PBE0@PBE run on Ge5SiN8 [F-43m] finished: calculated direct gap E_g,dir = 3.888 eV
DFT (PBEsol) run on Ti2Ag [I4/mmm], under 1.5 GPa finished: mean atomic volume = 16.4 Å^3/atom
PET-OMAD-S (machine-learned potential) run on WMoSi2C4 [P3m1] (remark: without LO-TO splitting) finished: top zone-centre optical mode = 791 cm^-1
r2SCAN meta-GGA run on Na2PtC2 [P-3m1] finished: calculated direct gap E_g,dir = 0.521 eV
MACE-MPA-0 (machine-learned potential) run on ordered Ga0.5In1.5O3 [R3] finished: mean atomic volume = 12.3 Å^3/atom
GFN1-xTB (tight binding) run on Zr4Se5S3 [Cm] finished: average DOS within approximately ±0.4 eV of the Fermi level = 0.966 states/eV per atom
DFT (PBEsol) run on ScAlO3 [R32] finished: electron band mass = 1.78 m_e
r2SCAN+rVV10 run on L10 CoPt [P4/mmm] finished: magnetization M = 1.21 μB/atom [experimental value: net moment 1.2 μB/atom]
DFT (PBEsol) run on InGaNAs [P3m1], (0001)-plane biaxial strain: +0.8% finished: average DOS within approximately ±0.2 eV of the Fermi level = 0.323 states/eV per atom, average Fermi velocity = 4.304 10⁵ m/s, avg. in-plane stress (+ = tension) = 0.683 GPa
PET-OMAD-S (machine-learned potential) run on Mg2HgPAs [P3m1] finished: softest optical mode frequency at q = 0 (negative if unstable) = 90.26 cm^-1
r2SCAN meta-GGA run on Ba2SrTi3O9 [Cmmm], under 8 GPa finished: calculated direct gap E_g,dir = 2.418 eV
DFT (PBEsol) run on Ba2TiSnO6 [Fm-3m] finished: calculated direct gap E_g,dir = 2.937 eV
r2SCAN meta-GGA run on Ga5AlSb6 [P3m1], -1.5% biaxial strain in the (11-20) plane finished: a-axis length = 4.308 angstrom, lattice parameter c = 20.90 angstrom, ρ_calc = 5.404 g/cc, mean nearest-neighbor separation = 2.627 angstrom, minimum distance from Ga to its nearest neighbors = 2.623 angstrom, maximum distance from Ga to its first-shell neighbors = 2.652 angstrom
PET-OMat-S (machine-learned potential) run on LiFeNbO4 [Imma], sheared by +3% between the [100] and [010] axes finished: strain energy per atom = 0.384 meV/atom, shear stress = 0.571 GPa
PW91 run on RuCo2 [P-3m1] (remark: not the ground state) finished: magnetization M = 0.86 μB/atom
r2SCAN meta-GGA run on SrPbZr2O6 [P4/mmm], using the SrCaZr2O6 cell parameters finished: calculated band gap = 3.63 eV
PBEsol0 run on Sc2Ge2Te5 [P-3m1], uniaxial [1-100] strain of +2% finished: calculated direct gap E_g,dir = 1.597 eV
DFT (PBEsol) run on Bi7Br3 [C2/m] finished: minimum distance from Br to its nearest neighbors = 2.864 angstrom, maximum distance from Br to its first-shell neighbors = 3.307 angstrom
SevenNet-0 (machine-learned potential) run on Sn3Ge3Si4 [Imm2], +0.75% uniaxial strain along [010] finished: strain energy per atom = 0.241 meV/atom, applied uniaxial stress (σ > 0 for tension) = 0.395 GPa
PET-OMat-S (machine-learned potential) run on ordered PtGe0.5Si0.5 [Pmc2_1], (001)-plane biaxial strain: -1% finished: strain energy per atom = 1.603 meV/atom, avg. in-plane stress (+ = tension) = -1.649 GPa
GW (G₀W₀@PBE) run on tetragonal hafnium oxide finished: calculated direct gap E_g,dir = 6.426 eV [experimental value: HfO2 (monoclinic, P21/c): smallest direct gap 5.61 eV (powder, 300 K, diffuse reflectance)]
EAM (force field) run on TiMoAl6 [C2/m] (remark: doubtful: it relaxed to a cell whose proportions differ from the given one's by over 8%) finished: mean atomic volume = 17.0 Å^3/atom
r2SCAN meta-GGA run on CoAgAl [I4mm] finished: calculated band gap = 0.00 eV
rev-vdW-DF2 run on anatase-type zirconia [I4_1/amd] finished: electron band mass = 0.62 m_e
PBE+D3(BJ) run on Cd3SSe2 [R3], (0001)-plane biaxial strain: +3% finished: directionally averaged hole effective mass (harmonic mean) = 0.208 m_e
PET-OMat-S (machine-learned potential) run on In4NP2Sb [P-4m2] finished: softest optical mode frequency at q = 0 (negative if unstable) = 38.26 cm^-1
LAK run on Ti2InN MAX phase finished: average DOS within approximately ±0.2 eV of the Fermi level = 0.519 states/eV per atom
DFT (PBEsol) run on chalcopyrite lithium indium telluride [I-42d] finished: mean atomic volume = 32.4 Å^3/atom
DFT-LDA run on AlBNP [P3m1], (0001)-plane biaxial strain: +2% finished: softest optical mode frequency at q = 0 (negative if unstable) = 181.8 cm^-1
DFT (PBE) run on zinc oxide (ZnO) (remark: doubtful) finished: orientationally averaged electronic relative permittivity ε_r,∞ = 5.493 [experimental value: electronic permittivity 3.75 (wurtzite)]
DFT (PBE) run on wurtzite indium antimonide [P6_3mc], uniaxial [1-100] strain of +2.4% finished: mean transverse strain ε_trans = -0.604 %
rev-vdW-DF2 run on SrPb2Si2 [P-3m1] finished: mean atomic volume = 28.8 Å^3/atom